Simulation summary

Calculations on vacancy-ordered double perovskite Cs2SnBr6 with DFT (LDA) yield a volume of 32 Å³/atom. Calculations on PbZnS2 (space group P63mc) with rVV10 yield a volume of 25 Å³/atom. In experiments on BaSnS2 (P21/c), the volume is 28.57 Å³/atom (diffraction). With PET-OMat-S (machine-learned potential), we obtain for BaSnS2 (space group P21/c) a volume of 31 Å³/atom. Calculations on ordered In0.5Al0.5N (space group P3m1, #156) ((0001) in-plane biaxial strain of +0.5%) with DFT-PBEsol yield a volume of 13 Å³/atom. Calculations on MnVO2F4 (space group P3_1, #144) with PBE+U yield a volume of 13 Å³/atom. Calculations on TiTaAl6 (space group C2/m) (-2% biaxial strain in the (001) plane) with DFT-PBEsol yield a volume of 15 Å³/atom. With PET-OMAD-S (machine-learned potential), we obtain for ordered SnS0.5Te0.5 (space group P4/mmm, #123) a volume of 28 Å³/atom. Calculations on TiSi2O6 (space group C2, #5) ((001) in-plane biaxial strain of +1.5%) with DFT-PBE yield a volume of 16 Å³/atom. With rigid-ion Morse (force field), we obtain for TiSiO4 (space group P2) (at 5 GPa) a volume of 14 Å³/atom. Calculations on ordered Sr0.5Ca0.5GaHF4 (space group I4/mmm, #139) with DFT-PBEsol yield a volume of 13 Å³/atom. Calculations on CrTiCN (space group P4/mmm, #123) with PET-OMat-S (machine-learned potential) (remark: not the ground state) yield a volume of 10 Å³/atom. Calculations on GeSi7 (space group C2/m) with MACE-MPA-0 (machine-learned potential) yield a volume of 21 Å³/atom. Calculations on Ca3SnI8 (space group P3m1, #156) ((0001) in-plane biaxial strain of -0.5%) with DFT (LDA) yield a volume of 38 Å³/atom. With DFT-r2SCAN, we obtain for wolframite-type ScTaO4 ((001) in-plane biaxial strain of -4.5%) a volume of 11 Å³/atom. With rVV10, we obtain for HfPdS4 (space group P2/m, #10) a volume of 21 Å³/atom. When unstrained SrCu2Ga (R-3m) is measured, the volume is 20.96 Å³/atom (diffraction). Calculations on SrCu2Ga (space group R-3m, #166) (+1% uniaxial deformation along [0001]) with PET-MAD-S 1.6 (machine-learned potential) yield a volume of 21 Å³/atom.